Computed values

| Compound | Space group | Case | Theory | Remark | Result | experiment |
|---|---|---|---|---|---|---|
| ordered Ga0.25Al0.75N | P-43m, #215 | - | r2SCAN | - | net magnetic moment μ 0.00 μB/atom | - |
| ZrI2 | P63/mmc | - | r2SCAN+rVV10 | - | theoretical Eg^dir 1.26 eV | ZrI2 (α (β-MoTe2 type), P21/m): band gap = 0.1 eV (approximate, electrical) |
| AlSi2P | R3m, #160 | - | r2SCAN+rVV10 | - | net magnetic moment μ 0.00 μB/atom | - |
| Cs2NaInSb2 | Ibam, #72 | temperature: 300 | r2SCAN+rVV10 | - | r2SCAN Boltzmann-transport lattice thermal conductivity κl along the best-conducting direction at 300 K 1.71 W/m-K; κL (avg., isotopically pure, 300 K, r2SCAN-BTE) 1.20 W/m-K; Γ_4ph/Γ_total of heat-carrying phonons at 300 K (r2SCAN, BTE) 10.2 %; phonon mean-free-path at a normalised accumulated thermal conductivity of 0.5 at 300 K (Peierls–Boltzmann equation, r²SCAN) 25.3 nm; lattice thermal conductivity along the a axis at 300 K from the Boltzmann transport equation with r2SCAN 1.26 W/m-K; phonon thermal conductivity along b at 300 K from r²SCAN Boltzmann transport calculations 0.61 W/m-K | - |
| GaMo2ReO8 | Cm | - | r2SCAN | - | bulk modulus B 202 GPa | - |
| (010) K2GeH2 surface | P-1, #2 | - | r2SCAN | - | electron work function 2.14 eV | - |
| (102) MoB surface | Pnma, #62 | - | r2SCAN | - | surface formation energy 2.74 J m⁻² | - |
| Ti6PdAs | Pm-3, #200 | - | r2SCAN | - | average volume per atom 15.9 Å^3/atom | - |
| Hg2SiSe4 | I-42m, #121 | - | r2SCAN | - | shear elastic modulus 14 GPa; elastic modulus 35 GPa | - |
| Rb7NbBi2Sb2 | Pmn21, #31 | - | r2SCAN+rVV10 | - | heat of formation -0.47 eV/atom | - |
| BiO2 | C2/c, #15 | - | r2SCAN | - | bulk modulus B 79 GPa | - |
| Ga4SiSe4 | I-4, #82 | - | HSEsol | without LO-TO splitting | top zone-centre optical mode 411 cm-1 | - |
| La2Y2O5 | R-3m, #166 | - | r2SCAN | - | minimum plasma frequency over polarization directions 0.34 eV; intermediate-to-maximum principal plasma frequency ratio 1; fraction of incident solar radiation absorbed by a flat surface 55 %; visible light transmission (VLT) at 10 nm film thickness 69 %; plasmonic quality factor −ε1/ε2 at 633 nm 0.30; R at 633 nm 51 % | - |
| Cs2Hf6O13 | C2/m | - | r2SCAN | - | shear elastic modulus 52 GPa; elastic modulus 136 GPa | - |
| (10-16) TiTa4MoAs6 surface | P-6m2, #187 | - | r2SCAN | - | surface formation energy 1.74 J m⁻² | - |
| AgCrOF4 | P4/n, #85 | - | r2SCAN | - | maximum on-site magnetic moment 0.79 μ_B; magnetization 0.00 T; energetic preference for ferromagnetism over the lowest-lying alternative ordering -1 meV per magnetic atom | - |
| LiSiB6 | Cmce, #64 | - | r2SCAN+rVV10 with the gap of HSE06, with independent particles | - | largest principal static electronic refractive index n(0) 2.80; single-oscillator energy E0 6.1 eV | - |
| TlNbO3 | Fd-3m | - | r2SCANh | - | average volume per atom 15.1 Å^3/atom | - |
| Na2Li2Ba5Pb2Sb4 | P-3m1, #164 | - | r2SCAN | - | crystallographic density Dx 5.28 g cm⁻³; signed distance to the hull of all other phases (positive above) 30 meV/atom; cohesive energy (E_coh) 3.07 eV/atom | - |
| Ga3AsS3 | Cm, #8 | - | r2SCAN+rVV10 | - | average volume per atom 21.4 Å^3/atom | - |
| ZnZr2WO8 | I-42m, #121 | - | PBEsol | - | crystallographic density Dx 7.22 g cm⁻³; signed distance to the hull of all other phases (positive above) 140 meV/atom | - |
| Hg3V2O6 | P21/c, #14 | - | r2SCAN | - | shear elastic modulus 13 GPa; elastic modulus 34 GPa | - |
| wurtzite-derived ZnTiN2 | - | - | r2SCAN+rVV10 | - | crystallographic density Dx 4.94 g cm⁻³; signed distance to the hull of all other phases (positive above) -40 meV/atom; cohesive energy (E_coh) 5.15 eV/atom | - |
| (BF3)(PF3) | P1, #1 | - | HSE06 | - | theoretical Eg^dir 7.72 eV | - |
| PtAu2Al6 | Immm, #71 | - | r2SCAN | - | net magnetic moment μ 0.00 μB/atom | - |
| (111) BeAl2Se4 surface | Fd-3m, #227 | - | PBEsol | may be polar | surface formation energy 0.86 J m⁻² | - |
| LaOI | P4/nmm | - | r2SCAN | - | heat of formation -3.08 eV/atom | - |
| Rb3Au3Zn4 | P-3m1, #164 | spin-orbit: if heavy | the Boltzmann equation for a metal (on r2SCAN's electron-phonon coupling, with PBEsol's spin-orbit correction) | relaxed again to a volume 9% larger than its try's | r2SCAN electron-phonon resistivity at 300 K, SOC-corrected where applicable 28.29 μΩ cm; r2SCAN electron mean free path at 300 K, including any spin-orbit correction 9.1 nm | - |
| NaNi4O5 | C2/m, #12 | - | r2SCAN | - | shear elastic modulus 97 GPa; elastic modulus 246 GPa | - |
| LiMgBS3 | Cc, #9 | - | HSEsol | - | theoretical bandgap energy 3.71 eV | - |
| InS | Pnma, #62 | - | r2SCAN+rVV10 | - | average volume per atom 25.9 Å^3/atom | InS (Pnnm): volume = 23.29 Å³/atom (diffraction) |
| hexagonal WSi2 | P6222 | - | r2SCAN | - | crystallographic density Dx 9.96 g cm⁻³; signed distance to the hull of all other phases (positive above) 72 meV/atom; cohesive energy (E_coh) 6.01 eV/atom | density = 10.12 g/cm³ (CrSi2 type (C40), X-ray density) |